## Ge2Si5C5 (space group Cm, #8), under 4 GPa pressure
r²SCAN results
remark: doubtful: the cells may differ in a second way, such as a distortion that only some of them made, so their differences needn't come from the stated change
relative change in volume ΔV/V0: -8.327 %

## ZrSnS4, sheet, fixed ZrSnSe4 cell
HSE06 results
electron affinity χ: 6.12 eV

## ordered Sc0.6In0.2Al0.2N (space group I4mm, #107)
PET-OMAD-S (machine-learned potential) results
average volume per atom: 11.0 A^3/atom

## CSiO4 (space group F-43m)
SevenNet-l3i5 (machine-learned potential) results
bulk modulus: 200 GPa

## Lu5Co2In4 (space group Pbam, #55)
PBE results
net spin moment: 0.00 μ_B/atom

## Pd (space group Fm-3m), +2% biaxial strain in the (001) plane
MS2 results
calculated band gap: 0.00 eV
experiment: unstrained Pd (Fm-3m): band gap = 0 eV (a metal, no gap)

## Cr4CN3 (space group Pm-3m, #221)
PBE results
remark: not the ground state; doubtful
average volume per atom: 8.9 A^3/atom

## HTaO3 (space group R-3c, #167)
PBEsol results
direction-averaged optical dielectric constant: 6.645
n_avg (long-wavelength limit, mean over directions): 2.578
birefringence Δn (ne − no): -0.033

## α-SnO (space group P4/nmm), -0.8% biaxial strain in the (001) plane
revPBE+D3(BJ) results
density of states N(E) averaged over approximately EF ± 0.2 eV: 0.053 states/eV per atom
energy difference ΔE with respect to the unstrained lattice: 1.232 meV per atom
mean biaxial stress (tension positive): -1.317 GPa

## Ba2PbHf3O9 (space group P4/mmm)
HSE06 results
calculated band gap: 4.57 eV

## ordered SrHf0.5Zr0.5O3 (space group P4/mmm, #123), under 20 GPa pressure
PBEsol results
average volume per atom: 12.7 A^3/atom

## PbTiO3 (space group R3m, #160)
PET-OMAD-S (machine-learned potential) results
remark: doubtful: the cell is unstable against strain in DFT
single-crystal elastic constant C11: 239.2 GPa
single-crystal elastic constant C12: 90.93 GPa
single-crystal elastic constant C13: 55.20 GPa
single-crystal elastic constant C33: 190.3 GPa
single-crystal elastic constant C44: -35.13 GPa

## ordered Nb0.25Ta0.75Si (space group Pmmm, #47), under 5 GPa pressure
r²SCAN results
length of lattice vector a: 3.533 Å
b: 3.706 Å
ρ_calc: 10.18 g cm⁻³
nearest-neighbor distance averaged over all atoms: 2.568 Å
shortest Ta–neighbor distance in the first coordination shell: 2.560 Å
relative change in volume ΔV/V0: -2.762 %

## HfAl (space group P4/mmm, #123)
r²SCAN results
calculated band gap: 0.00 eV

## ordered Ga0.5Al0.5N (space group P3m1, #156)
PBE results
calculated band gap: 3.03 eV

## Bi2S3 (space group R-3m, #166)
PBE+D3 results
softest optical mode frequency at q = 0 (negative if unstable): 43.37 1/cm

## NaSc2AuO4 (space group C2/m, #12)
WC results
heat of formation: -2.62 eV atom⁻¹

## InGa3As3Bi (space group Amm2), at 3 GPa
PBEsol results
length of lattice vector a: 4.120 Å
b: 8.275 Å
c-axis lattice parameter: 11.71 Å
ρ_calc: 6.305 g cm⁻³
nearest-neighbor distance averaged over all atoms: 2.467 Å
shortest Ga–neighbor distance in the first coordination shell: 2.417 Å

## RuIr (space group P3m1, #156)
PBEsol results
heat of formation: -0.03 eV atom⁻¹

## AgAlCl4 (space group P-42c)
PET-OMat-S (machine-learned potential) results
G_Hill: 2.44 GPa
E_Hill: 6.61 GPa
single-crystal elastic constant C11: 10.12 GPa
single-crystal elastic constant C12: 3.84 GPa
single-crystal elastic constant C13: 8.00 GPa
single-crystal elastic constant C33: 13.92 GPa

## MoCo (space group R-3m, #166)
LDA results
remark: not the ground state
calculated band gap: 0.00 eV

## TiMoN2 (space group Pmm2)
r²SCAN results
remark: without LO-TO splitting
highest Γ-point phonon frequency: 626 1/cm

## RbBr (space group Pm-3m, #221), (001) biaxial strain, ε = -2%
GW (G0W0@PBE) results
calculated minimum direct band gap: 7.071 eV
experiment: unstrained RbBr (Fm-3m): optical gap = 6.6 eV (lowest absorption peak)

## cubic KNbO3
MACE-MPA-0 (machine-learned potential) results
maximum phonon frequency at Γ (simulation cell): 847.9 1/cm

## CdAuAlSe4 (space group R3m, #160)
MACE-MPA-0 (machine-learned potential) results
remark: without LO-TO splitting
highest Γ-point phonon frequency: 378 1/cm

## Ni3Au3Sn2 (space group R-3m), -0.75% biaxial strain in the (11-20) plane
r²SCAN results
calculated band gap: 0.00 eV

## ordered CoGe0.25Si0.75 (space group P21, #4)
r²SCAN results
density of states N(E) averaged over approximately EF ± 0.4 eV: 0.340 states/eV per atom

## MoReS4 (space group P-6m2, #187), under 2 GPa pressure
PBE+D3(BJ) results
length of lattice vector a: 3.113 Å
c-axis lattice parameter: 11.73 Å
ρ_calc: 6.924 g cm⁻³
nearest-neighbor distance averaged over all atoms: 2.393 Å

## CdZn5OTe5 (space group P3m1)
SevenNet-l3i5 (machine-learned potential) results
heat of formation: -0.45 eV atom⁻¹

## PbZnTe2, sheet, biaxially strained in plane by -0.5%
revPBE+D3(BJ) results
remark: doubtful
electron affinity χ: 3.73 eV

## WMoS4 (space group Pm)
PBE+D3(BJ) results
heat of formation: -0.79 eV atom⁻¹

## V2Te3 (space group R-3, #148)
PBEsol results
density of states N(E) averaged over approximately EF ± 0.2 eV: 1.053 states/eV per atom
spin polarisation near the Fermi level: 82.63 %
maximum atom-resolved spin moment: 2.010 Bohr magnetons